Simulation summary

With SCAN, we obtain for InAlN2 (R-3m) an average electron effective mass of 0.20 m_e. With LDA, we obtain for Sn3SiO8 (Immm) a harmonic average of the effective mass of holes over crystal directions of 1.354 m_e and an energy of mixing ΔE_mix (reference states: SnO2 and SiO2, both in space group P42/mnm) of 87.69 meV per atom. Calculations on rock-salt SrTe (Fm-3m) (+1.6% biaxial strain in the (001) plane) with GW (G0W0 from PBE) yield a calculated band gap of 2.86 eV. As measured, unstrained SrTe (Fm-3m) has a smallest direct gap of 3.6 eV (optical spectroscopy). With r2SCAN, we obtain for Zr3Al (Pm-3m) (at 2 GPa) an e-ph coupling constant of 0.438 and a conduction-electron mean free path at room temperature of 4.523 nm. With LDA, we obtain for niccolite (NiAs) (under biaxial strain of -2% in the (0001) plane) a mean density of states in a window of roughly ±0.2 eV centred on EF of 0.492 states/eV per atom, a strain energy Es of 9.021 meV per atom and an average in-plane normal stress (+ tensile, − compressive) of -5.434 GPa. With AM05, we obtain for Ba2CuO2Cl (R-3m) (under uniaxial strain of +1.5% in the [0001] direction) a volume per atom of 25.0 Å^3/atom. Measurements on unstrained Ba2CuO2Cl (R-3m) find a volume of 24.99 Å³/atom (diffraction). With PBEsol, we obtain for ScRu (Pm-3m) (keeping the TiRu lattice) a K0 of 246 GPa. With PBEsol, we obtain for chalcopyrite CuGaS2 (remark: without LO-TO splitting) a highest optical phonon frequency at Γ of 355 1/cm. In experiments on it, the highest zone-centre phonon is 372 cm⁻¹ (chalcopyrite, Raman spectroscopy). Calculations on YSeH (P-6m2) (+2.4% uniaxial strain along [11-20]) with MACE-MPA-0+D3(BJ) (machine-learned potential) yield a strain energy Es of 4.587 meV per atom and a longitudinal stress in uniaxial tension (+) or compression (−) of 3.674 GPa. With PBEsol on HSE06 bands + SOC, we obtain for rock-salt MgS (Fm-3m) (under uniaxial strain of +3% in the [110] direction) a 300 K electron mobility averaged over x, y and z of 123.5 cm2/V·s, an electron mobility parallel to the applied stress at room temperature of 162.1 cm2/V·s, an average electron mobility perpendicular to the stress at room temperature of 104.3 cm2/V·s, a hole mobility at room temperature averaged over x, y and z of 32.31 cm2/V·s, a hole mobility parallel to the applied stress at room temperature of 6.624 cm2/V·s and an average hole mobility perpendicular to the stress at room temperature of 45.16 cm2/V·s. Calculations on HfSiC2 (P-4m2) (under biaxial strain of +0.75% in the (001) plane) with PW91 yield a strain energy Es of 1.245 meV per atom and an average in-plane normal stress (+ tensile, − compressive) of 1.900 GPa. Calculations on wurtzite ZnS (P6_3mc) (under biaxial strain of -2% in the (0001) plane) with PBEsol+D3 yield a volume per atom of 18.2 Å^3/atom. When unstrained ZnS (P63mc) is measured, the volume is 19.81 Å³/atom (diffraction). Calculations on B2NP (Cm) (under uniaxial strain of -1.5% in the [010] direction) with LDA yield a strain energy Es of 3.409 meV per atom and a longitudinal stress in uniaxial tension (+) or compression (−) of -7.782 GPa. Calculations on Cs4Cl3F (Pm-3m) with LDA yield a volume per atom of 36.3 Å^3/atom. With LAK, we obtain for cubic KTaO3 (under biaxial strain of +1% in the (001) plane) a volume per atom of 13.1 Å^3/atom. When unstrained KTaO3 (Pm-3m) is measured, the volume is 12.69 Å³/atom (298 K, diffraction). With PBE, we obtain for MgCdAg2 (P4/mmm) a mean density of states in a window of roughly ±0.4 eV centred on EF of 0.273 states/eV per atom.